AM05 gives orthorhombic CaO3Ti (+0.5% axial strain in the [001] direction) a calculated band gap Eg of 2.4 eV. Measurements on unstrained CaO3Ti (Pnma) find a band gap of 3.4 eV.
SevenNet-0 (machine-learned potential) predicts that HfZrTaN3 (P3m1) has a lowest zone-centre optic mode frequency (negative when imaginary) of 58.02 1/cm.
LDA predicts that GeF2 (P212121) has an effective mass of electrons of 1.20 m_e.
revPBE gives ordered CuIn0.5Al0.5Te2 (I-4) an effective mass of electrons of 0.08 m_e.
TPSS predicts that AuBe (Pm-3m) has a cell volume per atom of 13 A^3/atom. In the lab, AuBe (P213) shows a volume of 12.71 Å³/atom (diffraction).
r²SCAN gives CGe2Pb (P3m1) an electronic DOS in a window of about ±0.2 eV centered on the Fermi energy of 0.436 states/eV per atom and an avg. Fermi velocity vF of 7.519 10⁵ m/s.
PET-OMAD-S (machine-learned potential) gives beta-Ge3N4 ((0001) in-plane biaxial strain of +1%) a strain energy of 3.074 meV per atom and a ⟨σ∥⟩ (tension positive) of 3.921 GPa.
r²SCAN gives tetragonal perovskite BaO3Ti a calculated band gap Eg of 2.2 eV. When it is measured, the band gap is 3.1 eV (powder, diffuse reflectance).
PBE gives CoCuSi2 (Pmc21) (+1% biaxial strain in the (001) plane) an electronic DOS in a window of about ±0.2 eV centered on the Fermi energy of 0.311 states/eV per atom.
MACE-MPA-0 (machine-learned potential) gives CoFe3Ni8 (P2/m) (remark: without LO-TO splitting) an ω_max(Γ) of 264 1/cm.
PBEsol gives Mg3CdS4 (P-43m) (-4.5% biaxial strain in the (111) plane, other dimensions held) a mean nearest-neighbour (NN) spacing of 2.379 Å, a minimum distance from Mg to its nearest neighbors of 2.368 Å and a maximum first-shell bond length around magnesium of 2.378 Å.
rVV10 predicts that ordered W0.25Mo0.75O3 (Pm) (+2% axial strain in the [100] direction) has a strain energy of 2.244 meV per atom and a uniaxial stress σ (positive in tension) of 2.602 GPa.
r²SCAN predicts that Cu3Sb4V2 (P6_3/mmc) (-0.75% axial strain in the [1-100] direction) has a ⟨ε⊥⟩ of 0.198 %.
PBE predicts that Ba2SrTi3O9 (P3m1) has a single-crystal elastic constant C13 of 30.72 GPa, a single-crystal elastic constant C33 of 202.9 GPa, a single-crystal elastic constant C44 of 28.82 GPa, a νH of 0.321, an aggregate compressional wave velocity VP of 5.376 km/s and a transverse wave speed cT in a polycrystalline solid of 2.761 km/s.
WC predicts that C2Mn6PtRu (P4/mmm) (remark: doubtful: it includes the strain energy of another functional's geometry) has a ΔEf of -0.1 eV atom⁻¹.
PET-OMat-S (machine-learned potential) predicts that AgCl2K (P-3m1) has a cell volume per atom of 27 A^3/atom.
MACE-MPA-0+D3(BJ) (machine-learned potential) predicts that Sn3S4Se2 (P3m1) has a cell volume per atom of 24 A^3/atom.
r²SCAN gives HgI4Na2 (I-4) a mh* (harmonic average over directions) of 0.989 m_e.
SevenNet-0 (machine-learned potential) predicts that IMn2P (Cm) (remark: doubtful: it relaxed to a cell whose proportions differ from the given one's by over 8%) has a cell volume per atom of 21 A^3/atom.
PBE predicts that Ba2Cu5S6Y (C2/m) ((100) in-plane biaxial strain of +1.5%) has a lattice parameter a of 13.69 Å, a unit-cell edge length b of 4.111 Å, a unit-cell parameter c of 10.41 Å, a calculated density of 4.957 g/cm³, a mean nearest-neighbour (NN) spacing of 2.458 Å and a minimum distance from Y to its nearest neighbors of 2.761 Å.
PBEsol predicts that Hg2LuMn (P4/mmm) (+2% equibiaxial strain in (100), other strain components zero) has a mean nearest-neighbour (NN) spacing of 2.954 Å, a minimum distance from Mn to its nearest neighbors of 2.900 Å and a maximum first-shell bond length around manganese of 2.900 Å.
PBE predicts that S (P3_121) has an arithmetic mean of the Voigt and Reuss shear moduli of 3.58 GPa, an E_VRH of 8.98 GPa, a single-crystal elastic constant C11 of 1.69 GPa, a single-crystal elastic constant C12 of 0.69 GPa and a single-crystal elastic constant C13 of 0.86 GPa. As measured, S (Fddd) has a Young's modulus of 19.5 GPa. As measured, S (orthorhombic, Fddd) has a shear modulus of 5.3 GPa (single crystal, 298 K, isotropic average).
PW91 predicts that Li2SnF6 (P-31m) has an effective mass of electrons of 0.83 m_e.
MACE-MPA-0 (machine-learned potential) predicts that GeHfN4Pb2 (Cm) (+3% axial strain in the [100] direction) has a cell volume per atom of 17 A^3/atom.
PBE predicts that GaO4P (Pmc2_1) (at the lattice parameters of GaVO4) has a mean nearest-neighbour (NN) spacing of 1.798 Å and an average nearest-neighbor distance at the 6-coordinate P site of 1.808 Å.
SevenNet-l3i5+D3(BJ) (machine-learned potential) gives Al2PAs (P-4m2) a cell volume per atom of 21 A^3/atom.
rev-vdW-DF2 predicts that MnPS3 (C2/m) (remark: not the ground state) has a calculated band gap Eg of 0.0 eV. Experimentally, it has an optical gap of 3.0 eV (monoclinic).
PBEsol predicts that Mo6NiRu (Pm-3) has a lattice parameter a of 4.888 Å, a calculated density of 10.46 g/cm³, a mean nearest-neighbour (NN) spacing of 2.512 Å, a minimum distance from Mo to its nearest neighbors of 2.438 Å and a maximum first-shell bond length around molybdenum of 2.993 Å.
MACE-MPA-0 (machine-learned potential) gives AgAl2Ni (R3m) a lowest zone-centre optic mode frequency (negative when imaginary) of 73.37 1/cm.
SevenNet-l3i5 (machine-learned potential) predicts that GeMn2O4 (Fd-3m) (remark: not the ground state) has a lowest zone-centre optic mode frequency (negative when imaginary) of 87.15 1/cm.
PBEsol predicts that Au2Gd (P6/mmm) (at a pressure of 3 GPa) has a B0 of 110 GPa.
r²SCAN predicts that FeLi2O3Rb (Cmcm) has a largest atomic spin magnetic moment of 3.850 Bohr magnetons.